Simulation summary

- ZrB [R-3m, no. 166]: the RPA on the volume (on r2SCAN's orbitals) RPA equilibrium volume 13.71 Å3/atom
- AlSiO3 [P-31m, no. 162]: the RPA on the volume (on r2SCAN's orbitals) RPA equilibrium volume 10.83 Å3/atom
- Sc2Na2Sb2O [I4/mmm, no. 139]: the RPA on the volume (on PBEsol's orbitals) RPA equilibrium volume 22.29 Å3/atom
- Na3ScCl6 [P21/c]: the RPA on the volume (on PBEsol's orbitals) RPA equilibrium volume 23.21 Å3/atom
- TaCuO3 [R-3c, no. 167]: the RPA on the volume (on r2SCAN's orbitals) RPA equilibrium volume 11.01 Å3/atom
- KZn2HP2O8 [P-1, no. 2]: the RPA on the volume (on r2SCAN's orbitals) RPA equilibrium volume 14.29 Å3/atom
- AgIn3Sb2Te2 [P-4m2]: the RPA on the volume (on r2SCAN's orbitals) RPA equilibrium volume 33.78 Å3/atom
- K2Ag3Pb2O6 [P-31m]: the RPA on the volume (on r2SCAN's orbitals) RPA equilibrium volume 16.88 Å3/atom
- PtLi8O6 [R-3, no. 148]: the RPA on the volume (on r2SCAN's orbitals) RPA equilibrium volume 8.39 Å3/atom
- Mn2RaSb2 [P-3m1, no. 164]: the RPA on the volume (on r2SCAN's orbitals) RPA equilibrium volume 31.39 Å3/atom
- MgB2O4 [C2/c, no. 15]: the RPA on the volume (on r2SCAN's orbitals) RPA equilibrium volume 7.81 Å3/atom
- ThBaN2 [P63/mmc, no. 194]: the RPA on the volume (on r2SCAN's orbitals) RPA equilibrium volume 19.55 Å3/atom
- HfY2O5 [Cmcm, no. 63]: the RPA on the volume (on r2SCAN's orbitals) RPA equilibrium volume 15.44 Å3/atom
- Be3SrO4 [P-62c, no. 190]: the RPA on the volume (on r2SCAN's orbitals) RPA equilibrium volume 10.15 Å3/atom; vs measured: volume 10.21 Å³/atom (diffraction)
- AuGaSe2 [Cc]: the RPA on the volume (on r2SCAN's orbitals) RPA equilibrium volume 23.95 Å3/atom